Calculated properties

[SevenNet-l3i5 (machine-learned potential)] hessite (Ag2Te): volume = 23.5 Å³ per atom; vs experiment: volume = 22.61 Å³/atom (diffraction)
[PET-OMat-S (machine-learned potential)] Nb3MoCN2 (I4mm): volume = 12.2 Å³ per atom
[GFN1-xTB (tight binding)] ordered Ge0.125Si0.875 (Cm): volume = 22.3 Å³ per atom
[PBE] Ni-Fe-Co compound NiFe2Co (P-6m2): volume = 11.3 Å³ per atom